Calculations on HfMoTi$_2$O$_8$ (space group Pmmm) with revTPSS yield a net spin moment of 0.2 Bohr magnetons per atom.
With DFT-PBEsol, we obtain for LaRuSi (space group P4/nmm) (-3% (001) biaxial strain) an atomic volume of 20 A^3/atom. Measurements on unstrained LaRuSi (P4/nmm) find a volume of 20.92 Å³/atom (diffraction).
With DFT (LDA), we obtain for Cs$_2$LiLuCl$_6$ (space group R$\bar{3}$m) an atomic volume of 26 A^3/atom.
Calculations on ordered Mg$_{0.5}$Zn$_{0.5}$O (space group R3m) with DFT-PBE yield an atomic volume of 12 A^3/atom.
Calculations on SnSi4C5 (space group I-4m2) (+1.5% biaxial strain in the (001) plane) with MACE-MPA-0 (machine-learned potential) yield an atomic volume of 12 A^3/atom.
Calculations on ordered Cd$_{0.8}$Zn$_{0.2}$Se (space group I$\bar{4}$m2) with Stillinger-Weber (force field) yield an atomic volume of 27 A^3/atom.
With DFT-PBEsol, we obtain for a sheet of Hf2N2ClBr a calculated lowest direct bandgap of 2.447 eV.
With SevenNet-0 (machine-learned potential), we obtain for t-HfO$_2$ an atomic volume of 11 A^3/atom. When HfO2 (P21/c) is measured, the volume is 11.53 Å³/atom (diffraction).
With DFT (r2SCAN), we obtain for W$_3$Ag (space group P2/m) (+1% (010) biaxial strain) a density of states N(E) averaged over approximately E$_F$ ± 0.2 eV of 0.670 states/eV per atom.
With DFT-PBE, we obtain for Co$_4$Ni$_3$Cu (space group Pmmm) (6 GPa) a density of states N(E) averaged over approximately E$_F$ ± 0.2 eV of 1.153 states/eV per atom, a spin polarisation near the Fermi level of -73.05 % and a maximum local spin moment of 1.749 μ_B.
With MACE-MPA-0 (machine-learned potential), we obtain for Ga3AlN2P2 (space group Cmm2) a lowest optical-branch frequency at the BZ center (negative for an imaginary mode) of 109.8 cm^-1.
Calculations on Cs$_2$SnGeCl$_6$ (space group P4/mmm) (8 GPa) with hybrid DFT (HSE06) yield a calculated E$_g$ of 0.0 eV.